Calculated properties

| crystal | symmetry | system | functional | remark | result | expt. |
|---|---|---|---|---|---|---|
| Zn4STe3 | Cm | Al substituting for Zn (site 4 of 4), 25% Al | DFT-HSE06 | - | calculated widest DOS gap near the Fermi level EF 1.188 eV; calculated occupied-unoccupied gap 0.000 eV | - |
| K2CdSn | Cmcm | - | HSE12s | - | calculated widest DOS gap near the Fermi level EF 0.238 eV; calculated occupied-unoccupied gap 0.238 eV | - |
| Ba2HgPSb | P-1 | neutral O interstitial, 30-atom cell | M05 | - | calculated widest DOS gap near the Fermi level EF 1.696 eV; calculated occupied-unoccupied gap 1.696 eV | - |
| In2N4ScY | P2/m | - | AM05 | - | calculated widest DOS gap near the Fermi level EF 1.776 eV; calculated occupied-unoccupied gap 1.776 eV | - |
| Hg6SeTe5 | P2 | - | DFT-HSE06 | - | calculated widest DOS gap near the Fermi level EF 1.325 eV; calculated occupied-unoccupied gap 1.325 eV | - |
| YMg7C8N16 | C2/m | close pair | HISS | - | calculated widest DOS gap near the Fermi level EF 4.699 eV; calculated occupied-unoccupied gap 0.553 eV | - |
| H2O10U3 | P-1 | N substituting for O (site 5 of 5), 1-in-20 replacement | DFT-PBEsol | - | calculated widest DOS gap near the Fermi level EF 1.584 eV; calculated occupied-unoccupied gap 0.236 eV | - |
| Cs2PSe5 | P-1 | - | mTASK | - | calculated widest DOS gap near the Fermi level EF 2.506 eV; calculated occupied-unoccupied gap 2.506 eV | - |
| Ba2CuFO2 | R-3m | Ni substituting for Cu, 1-in-7 replacement | BEEF-vdW | doubtful | calculated widest DOS gap near the Fermi level EF 1.407 eV | - |
| As2Se6Sn3 | P-3 | - | DFT-HSE06 | - | calculated widest DOS gap near the Fermi level EF 0.342 eV; calculated occupied-unoccupied gap 0.342 eV | - |
| ordered K0.6Na0.4I | Immm | - | evGW@r²SCAN | - | calculated widest DOS gap near the Fermi level EF 6.555 eV; calculated occupied-unoccupied gap 6.555 eV | - |
| Ca3OSi | Imma | As substituting for O, 1-in-6 replacement | DFT-HSE06 | - | calculated widest DOS gap near the Fermi level EF 0.770 eV; calculated occupied-unoccupied gap 0.000 eV | undoped Ca3OSi (Imma): band gap = 0.87 eV (powder, diffuse reflectance) |